the silver selenide Ag2Se [Pnma, orthorhombic] was studied in r2SCAN+rVV10, where its volume equals 20 Å³ per atom. Experimentally, Ag2Se (P212121) has a volume of 19.86 Å³/atom (290 K, diffraction).
Within vdW-DF-cx, the calcium bismuth selenide Ca2Bi2Se5 [P-3m1, trigonal] is found to have a volume of 27 Å³ per atom.
Within r2SCAN, the cesium palladium antimonide CsPd4Sb12 [Im-3, cubic] is found to have a volume of 26 Å³ per atom.
Rh was studied in r2SCAN, where its volume equals 14 Å³ per atom. When Rh (Fm-3m) is measured, the volume is 13.75 Å³/atom (diffraction).
the yttrium rhodium germanide YRh4Ge2 [Pnma, orthorhombic] was studied in r2SCAN, where its volume equals 16 Å³ per atom.
Within r2SCAN, the Ce-Ni-Ga compound CeNiGa [P-62m, hexagonal] is found to have a volume of 18 Å³ per atom.
Rb2InGe4As7 [P21/m, monoclinic] was studied in r2SCAN+rVV10, where its volume equals 26 Å³ per atom.
the Cu-Au compound Cu3Au7 [P4/mmm, tetragonal] was studied in PBEsol, where its volume equals 15 Å³ per atom.
Within r2SCAN+rVV10, Cu4TeS3 [Pmn21, orthorhombic] is found to have a volume of 19 Å³ per atom.
BaGe2P2 [P42mc, tetragonal] was studied in r2SCAN, where its volume equals 25 Å³ per atom. Experimentally, it has a volume of 24.66 Å³/atom (diffraction).
Within r2SCAN+rVV10, Cu2SnTeS2 [Cmc21, orthorhombic] is found to have a volume of 22 Å³ per atom.
CuMgO2 [Cmme] was studied in r2SCAN, where its volume equals 9 Å³ per atom.
Within r2SCAN+rVV10, the cesium cerium copper sulfide CsCeCuS3 [Cmcm, orthorhombic] is found to have a volume of 26 Å³ per atom.
Within r2SCAN, the dysprosium zirconium sulfide Dy2ZrS5 [Pnma, orthorhombic] is found to have a volume of 20 Å³ per atom.
CaCr4C4 [I4/m] was studied in PBEsol, where its volume equals 10 Å³ per atom.
Within r2SCAN+rVV10, BaZnCl4 [Pbcn] is found to have a volume of 28 Å³ per atom. In experiments on it, the volume is 28.37 Å³/atom (diffraction).
Within r2SCAN+U, Li2CoTi3(PO4)6 [R3, rhombohedral] is found to have a volume of 12 Å³ per atom.
Within PBEsol, the scandium germanide Sc3Ge4 [Cmcm, orthorhombic] is found to have a volume of 18 Å³ per atom.
the Er-Co-Al compound ErCoAl3 [Pnma, orthorhombic] was studied in r2SCAN, where its volume equals 17 Å³ per atom.
Bi2AlSe4Br [C2/m, monoclinic] was studied in r2SCAN+rVV10, where its volume equals 26 Å³ per atom.
Within r2SCAN, the Ga-Sn-Bi compound GaSn2Bi [R3m, rhombohedral] is found to have a volume of 34 Å³ per atom.
Within r2SCAN+rVV10, CdGa4As4S [R3m] is found to have a volume of 23 Å³ per atom.
the Sc-Ti-Ni-Sn compound ScTiNi2Sn2 [R3m, rhombohedral] was studied in r2SCAN, where its volume equals 18 Å³ per atom.
Within r2SCAN+rVV10, ZrMo2O8 [Pmn21] is found to have a volume of 18 Å³ per atom. Measurements on it find a volume of 17.87 Å³/atom (diffraction).